| Formula | Space group | System | Functional | Remark | Result | experiment |
|---|---|---|---|---|---|---|
| Ni9Al2Ge(0001) slab | P-3m1 | 6.1 Å film | PBEsol | - | work function 4.97 eV | - |
| LiBi7SbInTe14 | Pm | - | LDA | - | volume per atom 31.3 Å³ per atom | - |
| shandite Co3Sn2S2 | - | - | PBEsol | - | density of electronic states g(E) within roughly 0.4 eV on either side of the Fermi level 0.537 states/eV per atom; spin polarization near the Fermi level 17.08 %; largest atomic spin magnetic moment 0.318 Bohr magnetons | ordered moment = 0.3 μB (rhombohedral shandite, for Co, earlier transport measurements as cited) |
| hexagonal MnNiGe(11-20) slab | - | 4.1 Å film | PBE | - | density of electronic states g(E) within roughly 0.2 eV on either side of the Fermi level 0.840 states/eV per atom; spin polarization near the Fermi level -40.01 %; largest atomic spin magnetic moment 3.177 Bohr magnetons | - |
| AlIn3NSb3 | R3m | Se dopant on a N site, under +1.2% of biaxial strain in the (0001) plane (on the ordered crystal's own axes), 1 in 4 | MACE-MPA-0 (machine-learned potential) | - | substitution energy -1.41 eV | - |
| SrNbO3 | C2/m | N substituting for O (4-fold site), 1 in 18 | SevenNet-0 (machine-learned potential) | - | substitution energy 2.42 eV | - |
| KTaO3 | P4/mmm | neutral missing Ta atom, under -1% of biaxial strain in the (001) plane, 30-atom cell | PBE | - | average outward displacement of the defect's nearest neighbors 0.096 Å; maximum host-atom displacement Δr_max 0.166 Å | - |
| chalcopyrite CdSnAs2 | I-42d | (110) surface, 4.3 Å film | PBEsol | - | specific surface energy 0.47 J/m² | - |
| Si3Ge2Sn(11-20) slab | P3m1 | 6.0 Å film, hydrogen-capped | PBE | - | calculated minimum direct band gap 1.482 eV | - |
| LaMn2Si2(101) slab | I4/mmm | 11.3 Å film | revPBE | doubtful: it includes the strain energy of another functional's geometry | specific surface energy 1.58 J/m² | - |
| MgTe | Fm-3m | (110) surface, 8.4 Å film | PBE0@PBE | - | VBM depth below vacuum 5.69 eV | - |
| In5NP2As2 | R3m | - | PBE | - | formation enthalpy -0.05 eV atom⁻¹ | - |
| SrBi2O4 | - | isolated sheet | PBEsol | - | EA 2.08 eV | - |
| AgCuSn | I4/mmm | - | LDA | - | density of electronic states g(E) within roughly 0.2 eV on either side of the Fermi level 0.336 states/eV per atom | - |
| In2AlPAs2 | Cm | - | PBEsol+D3(BJ) | - | CBM effective mass 0.04 m₀ | - |
| WMoSe4 | Cm | - | PET-OMat-S+D3(BJ) (machine-learned potential) | - | volume per atom 19.8 Å³ per atom | - |
| LaB6 | Pm-3m | Al dopant on a B site, 8.33% Al | PBEsol | - | density of electronic states g(E) within roughly 0.4 eV on either side of the Fermi level 0.147 states/eV per atom | - |
| wurtzite CdTe(10-10) slab | P63mc | 15.9 Å film | PBEsol | - | average nearest-neighbor distance ⟨dNN⟩ 2.782 Å; distance between the top and bottom atomic planes of the slab 13.78 Å; min. internuclear distance 2.706 Å | - |
| Mo4BCP2 | P-3m1 | Cl dopant on a P site, 1 in 8 | PBE | - | substitution energy 0.93 eV | - |
| WN | P63mc | neutral missing W atom, 36-atom cell, N-rich | PET-MAD-S 1.6 (machine-learned potential) | - | E_form 0.76 eV | - |
| 1T-TaS2 | - | isolated sheet, 3 layers | r²SCAN | - | work function 5.16 eV | TaS2 (P-3m1): work function = 5.2 eV |
| Ga3AlN4(11-20) slab | P3m1 | 6.3 Å film | PET-OMat-S (machine-learned potential) | - | specific surface energy 1.78 J/m² | - |
| VSi2 | - | (0001) film, about 8 Å thick, with W for the outermost V | revPBE | - | density of electronic states g(E) within roughly 0.2 eV on either side of the Fermi level 0.545 states/eV per atom | - |
| willemite-II Si3N4 | I-43d | neutral missing N atom, 28-atom cell, N-rich | PBEsol | doubtful: it includes the strain energy of another functional's geometry | E_form 5.45 eV | - |